Compound; Space group; Case; Method; Remark; Mean electron mass [m_e]; observed
monoclinic ScLuF₆; P2/m, #10; -; PBE; doubtful; 3.22; -
monoclinic SnSi₅C₆; C2, #5; under an applied pressure of 15 GPa; LDA; -; 0.29; -
trigonal BaSr₂Ti₃O₉; P3̄m1, #164; biaxial ε∥ = +0.5%, (0001) plane; mBJ; doubtful: the result may have an error that comes from the set-up or the analysis; 0.79; -
monoclinic YGaScN₃; Cm, #8; -; PBEsol; -; 0.46; -
orthorhombic Pb₃F₅I; Cmc2₁, #36; under an applied pressure of 4.5 GPa; rSCAN; doubtful; 0.82; -
tetragonal FeGa₃; P4₂/mnm, #136; using the OsGa₃ cell parameters; LDA; doubtful; 1.69; -
orthorhombic GaAl₂Sb₂As; Imm2, #44; -; PBE; -; 0.04; -
hexagonal GaAl₂N₃; P6₃mc, #186; -; PBEsol; -; 0.26; -
monoclinic Sn₂GeSiO₈; Pm, #6; biaxial ε∥ = +1.5%, (001) plane; PBE; -; 0.20; -
monoclinic Ge₈S₂Se₅Te; Pm, #6; -; r²SCAN; -; 0.26; -
BaSrTi2O6; Pmm2; at 3 GPa; r²SCAN; -; 0.63; -
tetragonal Pb₂ZrTiO₆; P4/mmm, #123; -; PBEsol; doubtful; 0.75; -
tetragonal Cs₆O₂BrI; P4/mmm, #123; -; PBEsol; -; 0.32; -
PbSe; -; sheet, -1% in-plane uniaxial strain perpendicular to the shortest lattice vector; rVV10; -; 0.12; -
rhombohedral NaBiS₂; R3̄m, #166; (0001) biaxial strain, ε∥ = +1.6%, ε⊥ = 0; PW91; -; 0.25; -
Ba2ScNbO6; P4/mmm; +3% uniaxial strain along [110], other dimensions held; r²SCAN; doubtful; 0.49; -
tetragonal YSi₂TaO₈; I4̄m2, #119; -; LAK; -; 2.07; -
trigonal CdSn₃O₄; P3m1, #156; -; AM05; -; 0.44; -
hexagonal SiC; P6₃mc, #186; -; LAK; -; 0.43; SiC (phase not stated): electron mass 0.6 m_e
monoclinic Si₃Ge₃N₈; Pm, #6; biaxial ε∥ = +0.5%, (001) plane; PBE; -; 0.37; -
cubic CdGa₂S₄; Fd3̄m, #227; -; SCAN; doubtful: the result may have an error that comes from the set-up or the analysis; 0.29; CdGa2S4 (I-4): electron mass 0.21 m_e (single crystal, along c, 10 K, analysis of measured exciton spectra)
rhombohedral ScInO₃; R32, #155; -; RPBE; -; 0.35; -
MoSe2; -; sheet, +0.75% biaxial strain in its plane; MS2; -; 0.49; -
orthorhombic Pb₂LaNbO₆; Pmm2, #25; -; rev-vdW-DF2; -; 0.41; -